Computed values

Compound  Space group  Functional  Result  observed
monoclinic Na7Co2O6  C2/c, monoclinic  AM05  spin moment of Co 2.33 μB; spin moment of O 0.27 μB  -
pseudowollastonite-type SrSiO3  -  HSE06+D3  lattice constant a 12.205 Å; lattice constant b 7.073 Å; lattice constant c 10.830 Å; cell angle β 111.48 degrees  a = 12.305, b = 7.129, c = 10.861 Å (single crystal, single-crystal diffraction, on the paper's own axes)